Calculated properties

Q: What does DFT (PBE) give for CoNi4Cu5 intermetallic in #187 (at a pressure of 20 GPa)?
A: The calculated band gap is 0.00 eV.

Q: What does DFT-LDA give for GaAl3O6 (gallium aluminum oxide) in #146 (+5.4% shear deformation between [11-20] and [0001])?
A: The calculated band gap is 4.73 eV.
Experimentally, GaAl3O6 (alloy, R-3c) has a band gap of 7.88 eV (film, XPS energy-loss onset).

Task: estimate the hybrid DFT (HSE06) result for GaAl3N4 (gallium aluminum nitride) in #25.
Answer: calculated band gap 4.44 eV
In the lab, Al0.75Ga0.25N (alloy, wurtzite, P63mc) shows a band gap of 5.25 eV (film, 300 K, deep-UV photoluminescence).

Task: estimate the GW (G0W0 from PBEsol) result for GaBP2 in #115 (lattice fixed to that of AlBP2).
Answer: calculated band gap 1.02 eV

Task: estimate the PBE+U result for CaZrC4 (calcium zirconium carbide) in #2.
Answer: calculated band gap 0.00 eV

Task: estimate the DFT (PBEsol) result for rutile MgF2 in P42/mnm (+1% biaxial strain in the (001) plane, other dimensions held).
Answer: calculated band gap 6.80 eV
In the lab, unstrained MgF2 (P42/mnm) shows a band gap of 12.4 eV (reflectance).

Task: estimate the PBEsol+D3(BJ) result for InN (indium nitride) (+2.4% shear deformation between [0001] and [1-100]).
Answer: calculated band gap 0.00 eV
As measured, unstrained InN (P63mc) has a band gap of 0.7 eV (photoluminescence).

Task: estimate the optB88-vdW result for SnGeHf2O8 in #35.
Answer: calculated band gap 2.24 eV

Q: What does GFN1-xTB (tight binding) give for B2NP in #187 (at a pressure of 2 GPa)?
A: The calculated band gap is 0.63 eV.

Task: estimate the HSE06@PBE result for Bi2Se3 in Pnma.
Answer: calculated band gap 1.37 eV
When Bi2Se3 (phase not stated) is measured, the band gap is 0.3 eV (approximate value).

Q: What does DFT (PBE) give for Ni4SiGe3 in Pm (at 6 GPa)?
A: The calculated band gap is 0.00 eV.

Q: What does DFT (PBEsol) give for MoMn5Ir2 intermetallic in #38 (+1.6% biaxial strain in (010), no Poisson relaxation)?
A: The calculated band gap is 0.00 eV.

Q: What does B3LYP give for GeSnO3 in #221?
A: The calculated band gap is 3.31 eV.

Q: What does RPBE give for Na2PO8Cl in #143 (+3% [0001] uniaxial strain) (remark: doubtful: it relaxed to a cell whose proportions differ from the given one's by over 8%)?
A: The calculated band gap is 0.00 eV.

Q: What does hybrid DFT (HSE06) give for CsO3Br in R3m?
A: The calculated band gap is 5.37 eV.

Q: What does rSCAN give for SnC (tin carbide) in #186 (-2.4% strain along the [1-100] axis, no transverse cell relaxation)?
A: The calculated band gap is 1.19 eV.

Task: estimate the DFT (PBE) result for Cd2MgZnTe4 (cadmium magnesium zinc telluride) in #40.
Answer: calculated band gap 0.99 eV

Task: estimate the HSE06@PBE result for HfZrSi2O8 in #38 (at a pressure of 1.5 GPa).
Answer: calculated band gap 4.53 eV

Q: What does rev-vdW-DF2 give for OsRuB4 (osmium ruthenium boride) in #25?
A: The calculated band gap is 0.00 eV.

Q: What does hybrid DFT (HSE06) give for rocksalt YbS?
A: The calculated band gap is 0.89 eV.
Experimentally, it has an optical gap of 0.98 eV (optical spectroscopy).

Task: estimate the DFT-LDA result for Ga2CuSn intermetallic in #25.
Answer: calculated band gap 0.00 eV

Task: estimate the hybrid DFT (HSE06) result for PbSiP2 in #160 (biaxially strained by -0.8% in the (0001) plane).
Answer: calculated band gap 0.46 eV

Task: estimate the HSE06@PBE result for HfO2 in P42/nmc.
Answer: calculated band gap 6.41 eV
Experimentally, HfO2 (phase not stated) has a band gap of 5.9 eV.

Q: What does GW (G0W0 from PBE) give for ilmenite-type LiAsO3 in R-3?
A: The calculated band gap is 6.07 eV.

Task: estimate the GW (G0W0 from LDA) result for PbGeC2 in #115.
Answer: calculated band gap 0.85 eV

Q: What does hybrid DFT (HSE06) give for GaAl2P2As in P3m1?
A: The calculated band gap is 2.13 eV.

Task: estimate the rSCAN result for TaNbS5 in Pm.
Answer: calculated band gap 0.00 eV

Task: estimate the DFT-LDA result for W2Mo2STe7 in #6.
Answer: calculated band gap 0.63 eV

Task: estimate the LAK result for Cd4SeSTe2 in #6.
Answer: calculated band gap 0.75 eV

Task: estimate the HSEsol result for a sheet of GeSnSSe3.
Answer: calculated band gap 0.85 eV

Task: estimate the GW (G0W0 from PBE) result for SnSiC2 in #115 (biaxially strained by -0.5% in the (100) plane).
Answer: calculated band gap 1.67 eV

Q: What does HSE06@PBE give for SnGe3SSe3 in #6?
A: The calculated band gap is 1.09 eV.